DFT results

Crystal; Symmetry; Method; Remark; Enthalpy of formation [eV per atom]; experiment
RhCo2Ni; P3m1; DFT-PBE; -; 0.05; -
rock salt magnesium monosulfide; No. 225; DFT-PBEsol; -; -1.50; formation enthalpy -84.39 kcal/mol (298 K)
NaRbSn2I6; No. 123; PBE+D3(BJ); -; -1.03; -
ZrMoN2; No. 166; DFT-PBE; doubtful: it includes the strain energy of another functional's geometry; -0.94; -
TaRuCo2; No. 123; DFT-PBE; -; -0.21; -
SnPbSeTe; P4/mmm; DFT-PBE; -; -0.40; -
Ga6P2As3Sb; No. 8; DFT-PBE; doubtful: it includes the strain energy of another functional's geometry; -0.30; -
zinc-blende CdS; F-43m; DFT-r2SCAN; -; -0.80; formation enthalpy -0.765 eV per atom (give or take 0.022, at 298 K, by oxide melt solution calorimetry)
SrNi2As2; No. 129; SCAN; doubtful: it includes the strain energy of another functional's geometry; -0.72; -
CdSnS2; No. 129; RPBE; doubtful: it includes the strain energy of another functional's geometry; -0.32; -
Co3Ag3Sn2; R-3m; PET-OMat-S (machine-learned potential); -; 0.19; -
Si6C5Ge; No. 25; DFT-r2SCAN; -; -0.08; -